DFT results

MACE-MPA-0 (machine-learned potential) gives Sc2GaN3 (Immm) a lowest optical phonon at the zone centre (negative if imaginary) of 73.28 cm⁻¹.

GGA-PBEsol gives Fe3CoPt4Ni4 (Pmm2) (remark: doubtful: it includes the strain energy of another functional's geometry) a formation energy of -0.1 eV/atom.

DFT-LDA predicts that D03 Fe3Ga (Fm-3m) (at 5 GPa) has a density of states within about 0.2 eV of the Fermi level of 0.834 states/eV per atom, a mean Fermi velocity of 2.470 10⁵ m/s, a spin polarisation near the Fermi level of -33.81 % and a largest spin moment on one atom of 2.354 μB. When Fe3Ga (Fm-3m) at ambient pressure is measured, the ordered moment is 1.5 μB (for Fe, 298 K, site A).

GGA-PBE predicts that Ag5NiSn2 (Pm) (-0.5% biaxial strain in the (100) plane) has a volume of 19 Å³/atom.

PBE+D3(BJ) gives 4H-SnSe2 a density of 5.993 g/cm³, a mean distance to the nearest neighbour of 2.732 Å, a lattice constant a of 3.838 Å, a lattice constant c of 12.02 Å and a mean distance from the Se site to its 3 nearest neighbours of 2.732 Å. In the lab, SnSe2 (trigonal, P-3m1) shows a density of 6.01 g/cm³.

GGA-PBEsol gives SiGe (Imm2) (-0.8% uniaxial strain along [100]) a volume of 21 Å³/atom.

LAK predicts that Nb2CO (P-6m2) (under 15 GPa pressure) has a density of states within about 0.2 eV of the Fermi level of 0.095 states/eV per atom.

GGA-PBEsol predicts that zinc-blende GaAs (F-43m) (+2% uniaxial strain along [111], other dimensions held) has an energy relative to the unstrained cell of 3.627 meV/atom and a uniaxial stress, positive in tension of 2.714 GPa.

DFT-LDA predicts that Cd2PI (P3m1) (remark: without LO-TO splitting) has a highest zone-center phonon frequency of 309 cm-1.

PET-OMat-S (machine-learned potential) predicts that Hf6VSiC4 (P-6m2) has a bulk modulus of 160 GPa.

revPBE+D3(BJ) predicts that GaAl2P3 (P3m1) (on the lattice of GaAl2As3) has a hole mass (harmonic mean over directions) of 0.262 m_e.

DFT-LDA predicts that Zn2PCl (P-6m2) has an elastic constant C44 of 28.84 GPa.

r2SCAN+rVV10 predicts that Ge7Sn (P3m1) (+3% biaxial strain parallel to (0001), zero out-of-plane strain) has an energy relative to the unstrained cell of 21.65 meV/atom and a mean in-plane stress, positive in tension of 4.463 GPa.

GGA-PBE gives a freestanding sheet of CrBr3 (+1% in-plane biaxial strain) a mean distance to the nearest neighbour of 2.527 Å, a height between the outermost atoms of 2.864 Å, a shortest distance from Cr to its first shell of neighbours of 2.527 Å and a longest distance from Cr to its first shell of neighbours of 2.527 Å.

PBE+U predicts that Li2La2Cr3O10 (Immm) has a net magnetic moment of 0.4 μB/atom.

r2SCAN meta-GGA gives TaNbC2 (P-6m2) a lowest optical phonon at the zone centre (negative if imaginary) of 204.2 cm⁻¹.

GGA-PBE gives OsRuB4 (Pmm2) (biaxial ε∥ = -2%, (001) plane) a density of states within about 0.2 eV of the Fermi level of 0.211 states/eV per atom.

r2SCAN meta-GGA gives Pt3PdGe2Si2 (Pm) (uniaxial strain ∥ [100]: +1.6%) a volume of 16 Å³/atom.

HSE06@PBE gives Pb2GaNbO6 (P4/mmm) (biaxial ε∥ = +0.5%, (100) plane) a theoretical smallest direct gap of 2.762 eV.

LAK gives KAgH2O2 (Pma2) a hole mass (harmonic mean over directions) of 1.552 m_e.

GGA-PBE gives ScTiC2 (R-3m) (uniaxial [0001] strain of +2%, laterally clamped) a density of states within about 0.2 eV of the Fermi level of 0.449 states/eV per atom, a mean Fermi velocity of 5.420 10⁵ m/s, an energy relative to the unstrained cell of 4.722 meV/atom and a uniaxial stress, positive in tension of 6.518 GPa.

PBE+D3(BJ) gives BaSnF4 (P4/nmm) a volume of 18 Å³/atom.

DFT-LDA gives a freestanding sheet of YCl3 an ionization energy of 8.5 eV.

HSE06@PBE gives rock-salt LiI a theoretical band gap of 5.2 eV. As measured, LiI (Fm-3m) has a band gap of 6.1 eV (NaCl structure).

r2SCAN meta-GGA gives YRu2Si2 (I4/mmm) a volume of 17 Å³/atom.

r2SCAN+rVV10 predicts that CrF2 (P21/c) (biaxial ε∥ = +1.2%, (100) plane) has a volume of 13 Å³/atom. In the lab, unstrained CrF2 (P21/c) shows a volume of 12.96 Å³/atom (diffraction).

GGA-PBEsol predicts that K4Cl3Br (R-3m) (biaxial ε∥ = +3%, (0001) plane) has a lowest optical phonon at the zone centre (negative if imaginary) of 49.85 cm⁻¹ and a mean electronic relative permittivity of 2.421.

optB86b-vdW gives W3Mo2N5 (Amm2) a density of states within about 0.2 eV of the Fermi level of 0.517 states/eV per atom.

r2SCAN meta-GGA predicts that Ti3AlN (Pm-3m) (uniaxial strain ∥ [110]: +3%) has a volume of 14 Å³/atom.

PBE+D3(BJ) predicts that AlB7N6P2 (Cm) (under 3 GPa pressure) has a theoretical band gap of 0.5 eV.

DFT-LDA gives Sr2TiSnO6 (P4mm) (+2.25% biaxial strain parallel to (001), zero out-of-plane strain) an energy relative to the unstrained cell of 15.62 meV/atom and a mean in-plane stress, positive in tension of 8.893 GPa.

r2SCAN meta-GGA gives Pb4SSeTe2 (Pmm2) (-1.6% biaxial strain in the (010) plane) a longest distance from Se to its first shell of neighbours of 3.191 Å.